Simulation summary

## Heusler Ru2MnSi in Fm-3m
MS2 results
average volume per atom: 12.6 Å³/atom

## ZnSc2S4 in Fd-3m
PBE+D3 results
average volume per atom: 20.2 Å³/atom

## Lu5Sn3 in P63/mcm
DFT-r2SCAN results
average volume per atom: 26.1 Å³/atom

## olivine-type BeAl2O4
rVV10 results
average volume per atom: 8.4 Å³/atom
observed: volume 8.14 Å³/atom (diffraction)